{"formula": "trigonal Zr5SSe9", "sg": "P3m1", "case": "at a pressure of 3 GPa", "xc": "rVV10", "cell volume per atom [Å3/atom]": 24}
{"formula": "epsilon-Cu3Sn", "sg": "Pmmn", "case": "+2.4% [010] uniaxial strain", "xc": "DFT-r2SCAN", "cell volume per atom [Å3/atom]": 14, "experiment": "unstrained Cu3Sn (Pmmn): volume = 14.05 Å³/atom (diffraction)"}
{"formula": "tetragonal MoO2", "xc": "SCAN", "cell volume per atom [Å3/atom]": 11, "experiment": "volume = 11.02 Å³/atom (diffraction)"}
{"formula": "orthorhombic Mg2Pt4B", "sg": "Cmmm", "case": "at a pressure of 6 GPa", "xc": "DFT-PBEsol", "cell volume per atom [Å3/atom]": 14}